| Compound | Symmetry | Case | Theory | Remark | Result | measured |
|---|---|---|---|---|---|---|
| ZrLuSb | I4/mmm, no. 139 | - | r²SCAN | - | atomic volume 24 Å³ per atom | - |
| Ag₂Sr | Imma, no. 74 | - | r²SCAN | - | shear modulus 19 GPa; E-modulus 50 GPa | - |
| LiB₆ | Pm3̄m, no. 221 | (100) facet | r²SCAN | - | E_vac − EF 3.9 eV | - |
| Pd₃MnO₆ | P2/m, no. 10 | temperature: 300 | Boltzmann equation in r2SCAN+U | without scattering by electrons or spins; metallic, and in good metals electrons carry most of the heat; the lattice part leaves out scattering by electrons, so may be too high | isotropically averaged lattice contribution to the thermal conductivity at 300 K (DFT+U, r2SCAN functional) 24.53 W m-1 K-1; smallest principal value of the lattice thermal conductivity tensor at 300 K from the Boltzmann transport equation with r²SCAN+U 12.66 W m-1 K-1; κ_lat anisotropy ratio (max/min) at 300 K from BTE calculations using r2SCAN with a Hubbard U correction 3.02 | - |
| Sn₄Na₃S₈ | C2/m, no. 12 | - | r2SCAN+rVV10 | - | plasma energy along the a direction 3.09 eV; ħω_p,b 2.81 eV; plasma frequency along the c axis 1.62 eV; maximum directional plasma frequency ωp,max 3.09 eV | - |
| NbTaO₄ | C2/m, no. 12 | - | derived from AMSET without the carriers' screening of phonons (r2SCAN's bands fitted to HSE06's, with spin-orbit coupling), and from the phonons' Boltzmann equation (r2SCAN) | - | dimensionless figure of merit at 600 K, optimized over hole concentration, with the phonon thermal conductivity scaled from 300 K 0.0357 | - |
| YScO3 | Pnma | - | HSE06 | - | HSE06 BTE lattice thermal conductivity κL in the best-conducting direction at 300 K 3.54 W m-1 K-1 | - |
| Cu₃NdS₃ | R3̄, no. 148 | - | r2SCAN, on the structure from HSE06, of the electrons alone, at long wavelengths | - | r2SCAN refractive index 3.020; birefringence calculated with r²SCAN 0.224 | - |
| Ca₂SeBr₂ | P3̄m1, no. 164 | temperature: 300, mass of: Ca, mass: 144.2 | Boltzmann equation in r2SCAN+rVV10, with Ca's mass set to 144.2 | - | κl,avg (300 K, BTE, r2SCAN, mass of one element modified) 3.02 W m-1 K-1; lattice thermal conductivity along the most conductive direction at 300 K (BTE, r2SCAN, atomic mass of one element changed) 4.14 W m-1 K-1; smallest principal component of the lattice thermal conductivity tensor at 300 K from the Boltzmann transport equation with r²SCAN and a modified mass for one element 0.76 W m-1 K-1; lattice thermal conductivity anisotropy κ_max/κ_min at 300 K with one element's mass changed (BTE, r2SCAN) 5.42; mean phonon thermal conductivity of the isotopically pure crystal at 300 K from the Boltzmann transport equation in r2SCAN, with the mass of one element altered 3.06 W m-1 K-1; mean relative phonon linewidth at 300 K (BTE, r2SCAN, one element's mass changed) 1.44 % | - |
| SnIn₂ZnP₄ | I4̄2m, no. 121 | - | r2SCANh | - | ion-clamped dielectric constant 9.39; frequency of the softest optical mode at the Brillouin-zone center 79 cm^-1; highest optical phonon frequency for q → 0 including the nonanalytic term 360 cm^-1 | - |
| Ga₅AgSe₈ | P4̄2m, no. 111 | - | r²SCAN | - | shear modulus 20 GPa; E-modulus 51 GPa | - |
| Zn₃Te₂Se | Imm2, no. 44 | temperature: 300 | Boltzmann equation in r2SCAN | - | average lattice thermal conductivity at 300 K (r2SCAN) 11.5 W m-1 K-1; smallest eigenvalue of the κL tensor at 300 K (r2SCAN-BTE) 11.17 W m-1 K-1; r2SCAN Boltzmann-transport lattice thermal conductivity anisotropy (highest/lowest direction) at 300 K 1.07; mean relative phonon linewidth at 300 K (BTE, r2SCAN) 0.93 %; off-diagonal fraction κOD/κL at 300 K (BTE, r2SCAN) 0.82 % | - |
| Rb₃NbO₈ | I4̄2m, no. 121 | - | r2SCANh | - | enthalpy of formation -1.5 eV/atom | - |
| Ti₂Pr₂O₇ | P2₁, no. 4 | - | r²SCAN | - | aa component of the lattice thermal conductivity tensor at 300 K (BTE with r2SCAN force constants) 3.23 W m-1 K-1; lattice thermal cond. κ_latt ∥ b (T = 300 K, r2SCAN, Boltzmann eq.) 2.96 W m-1 K-1; lattice contribution to the c-axis thermal conductivity at 300 K from Boltzmann transport theory at the r2SCAN level 1.70 W m-1 K-1; phonon MFP at 50% of cumulative κL at 300 K from the Boltzmann transport equation with r2SCAN 32.1 nm; mean κ_lat at 300 K with no phonon–isotope scattering (r2SCAN phonon BTE) 2.62 W m-1 K-1; relative weight of four-phonon processes in the scattering of heat-conducting phonons at 300 K (r2SCAN Boltzmann transport) 5.9 % | - |
| PtHf₆C₄ | C2/m, no. 12 | - | r²SCAN | - | atomic volume 15 Å³ per atom | - |
| SnCu₂BaSe₄ | Ama2, no. 40 | - | HSE06 | - | computed energy band gap 1.5 eV | band gap = 1.72 eV (powder) |